Compound & Symmetry & Case & Method & Remark & top zone-centre optical mode [cm-1] & measured \\
\hline
ilmenite-type zinc metagermanate & R-3 & -1.5% biaxial strain in the (11-20) plane & r²SCAN & without LO-TO splitting & 730 & - \\
InYAgNaI6 & R3 & +1% biaxial strain in the (0001) plane & r²SCAN & without LO-TO splitting & 155 & - \\
Pb3SO4I2 & Amm2 & - & r²SCAN & without LO-TO splitting & 656 & - \\
AlCuNiZr & F-43m & +0.75% biaxial strain in the (001) plane & GGA-PBEsol & without LO-TO splitting & 284 & - \\
tin(II) telluride (SnTe) & Pnma & -3% biaxial strain in the (100) plane, other dimensions held & r2SCAN+rVV10 & without LO-TO splitting & 141 & - \\
CuScSi & P63/mmc & +1.6% biaxial strain in the (0001) plane, other dimensions held & GGA-PBEsol & without LO-TO splitting & 338 & - \\
Ga2Ru & Fddd & at 4.5 GPa & PET-OMat-S (machine-learned potential) & without LO-TO splitting & 288 & - \\
PbLaS2F & P4/nmm & on the lattice of BaLaS2F & HSE & without LO-TO splitting & 351 & - \\
AlCo2Si2 & P-3m1 & +1% biaxial strain in the (0001) plane & r²SCAN & without LO-TO splitting & 444 & - \\
GeRu2O6 & P-31m & - & HSEsol & doubtful; without LO-TO splitting & 706 & - \\
LuNbAl4 & F-43m & - & r²SCAN & without LO-TO splitting & 500 & - \\
CuTa2 & Fmmm & - & vdW-DF3-opt1 & without LO-TO splitting & 210 & - \\
CuCaSb & P63/mmc & on the lattice of CaCuAs & HISS & without LO-TO splitting & 282 & - \\
Al2LiLu3 & P4/mmm & - & r²SCAN & without LO-TO splitting & 320 & - \\
lead(IV) sulfide (PbS2) & P42/mnm & - & vdW-DF3-opt2 & without LO-TO splitting & 279 & - \\
Ag2Au2CaBa & P-3m1 & at 2 GPa & SevenNet-l3i5 (machine-learned potential) & without LO-TO splitting & 163 & - \\
C7Ge4Si & P3m1 & - & GGA-PBEsol & without LO-TO splitting & 1154 & - \\
ZnTeO4 & P2/c & +3.6% biaxial strain in the (010) plane & r²SCAN & without LO-TO splitting & 749 & - \\
RuSrTeO6 & P312 & at 10 GPa & r²SCAN & without LO-TO splitting & 717 & - \\
AlPt4Ti & Cmmm & - & PET-MAD-S 1.6 (machine-learned potential) & without LO-TO splitting & 362 & - \\
NiCu2SiO4 & P2/m & +0.8% uniaxial strain along [001] & MACE-MPA-0 (machine-learned potential) & without LO-TO splitting & 708 & - \\
Al2B4As3Sb3 & P3m1 & on the lattice of Ga2B4As3Sb3 & PET-MAD-S 1.6 (machine-learned potential) & without LO-TO splitting & 654 & - \\
Al2NiCo & P4/mmm & on the lattice of CoNiZn2 & r²SCAN & without LO-TO splitting & 395 & - \\
I2Br & C2 & +1% uniaxial strain along [010] & HSE06+D3 & doubtful: it relaxed to a cell whose proportions differ from the given one's by over 8%; without LO-TO splitting & 178 & - \\
In3Pd2 & P-3m1 & +2% uniaxial strain along [11-20], other dimensions held & PET-OMat-S (machine-learned potential) & without LO-TO splitting & 167 & - \\
bismuth sulfide bromide (BiSBr) & P21/m & - & rVV10 & without LO-TO splitting & 247 & BiSBr (Pnma): highest zone-centre phonon = 286.7 cm⁻¹ (Raman spectroscopy) \\
IrCdAgH6 & F-43m & - & vdW-DF2 & without LO-TO splitting & 2019 & - \\
In3GaTe2Se2 & R3m & +2.25% shear strain between [1-100] and [11-20] & PET-MAD-S 1.6+D3(BJ) (machine-learned potential) & without LO-TO splitting & 248 & - \\
aluminium phosphide (AlP) & P42/mnm & - & LDA & without LO-TO splitting & 469 & - \\
CsGeSbCl6 & P312 & - & r²SCAN & without LO-TO splitting & 245 & - \\
BiInCl6 & P312 & - & SevenNet-0+D3(BJ) (machine-learned potential) & without LO-TO splitting & 250 & - \\
Hg4BeSe5 & I-4 & - & r²SCAN & without LO-TO splitting & 436 & - \\